DFT results

Calculations on GaN (space group Fmm2) (at 1.5 GPa) with optB88-vdW yield a calculated bandgap energy of 0.60 eV. Experimentally, GaN (wurtzite, P63mc) at ambient pressure has a band gap of 3.4 eV (at Γ).
Calculations on Mn2Co4SnSb (space group R-3m) with r²SCAN (remark: doubtful) yield an electronic DOS in a window of about ±0.2 eV centered on the Fermi energy of 0.218 states/eV per atom and a spin polarization near the Fermi level of 93.10 %.
With LDA, we obtain for YNi4B (space group P6/mmm) ((10-10) plane strained biaxially by +3.6%) an electronic DOS in a window of about ±0.4 eV centered on the Fermi energy of 0.586 states/eV per atom, an E(ε) − E(0) of 31.29 meV/atom and an average of the two in-plane principal stresses (tension taken as positive) of 11.35 GPa.
With r²SCAN, we obtain for PtAu (space group R-3m) (+1.6% equibiaxial strain in (0001), other strain components zero) an electronic DOS in a window of about ±0.2 eV centered on the Fermi energy of 0.560 states/eV per atom and an average v_F of 6.588 10⁵ m/s.
With PET-OMat-S (machine-learned potential), we obtain for barium vanadium trisulfide (space group P6_3/mmc) an atomic volume of 22.4 Å3/atom. Measurements on BaVS3 (P63/mmc) find a volume of 22.06 Å³/atom (diffraction).
Calculations on Cd2BiBr (space group P-6m2) (cell parameters taken from Mn2BiBr) with r²SCAN yield a Fermi-level density of states of 0.382 states/eV per atom and an average v_F of 5.633 10⁵ m/s.
Calculations on Ba2HfPbO6 (space group P4/mmm) ((001) plane strained biaxially by +0.75%) with GGA-PBEsol yield a calculated bandgap energy of 0.52 eV.
With GGA-PBEsol, we obtain for Mo3Ru3P2 (space group Pm) (at 2 GPa) a cell length a of 5.040 Å, a lattice constant b of 2.954 Å, a unit-cell parameter c of 7.484 Å, a crystallographic density D_x of 9.734 g/cm^3, a mean NN distance of 2.420 Å and a minimum first-shell distance around Ru of 2.300 Å.